Benchmark for beta-B2O3 (Cmc21)

### Bulk modulus
| source | value | notes |
|---|---|---|
| the RPA on the bulk modulus (on r2SCAN's orbitals) | 178.4 GPa | calculated |
| r2SCAN+U | 174 GPa | calculated |
| DFT-r2SCAN | 174 GPa | calculated |
| AFQMC on the volume (with the RPA's size correction) | 173 GPa | calculated |
| r2SCAN+rVV10 | 173 GPa | calculated |
| DFT-HSE06 | 179 GPa | calculated |
| lab | 169 GPa | powder, synchrotron X-ray diffraction in a diamond anvil cell |
| lab | 169.9 GPa | XRD equation of state |

### Density
| source | value | notes |
|---|---|---|
| HSEsol | 3.16 g/cm³ | calculated |
| r2SCAN+rVV10 | 3.13 g/cm³ | calculated |
| DFT-PBEsol | 3.09 g/cm³ | calculated |
| DFT-PBE | 3.02 g/cm³ | calculated |
| DFT-HSE06 | 3.11 g/cm³ | calculated |
| r2SCAN0 | 3.16 g/cm³ | calculated |
| r2SCANh | 3.13 g/cm³ | calculated |
| PBE0 | 3.11 g/cm³ | calculated |
| r2SCAN+U | 3.1 g/cm³ | calculated |
| DFT-r2SCAN | 3.1 g/cm³ | calculated |
| lab | 3.11 g/cm³ | B2O3-II |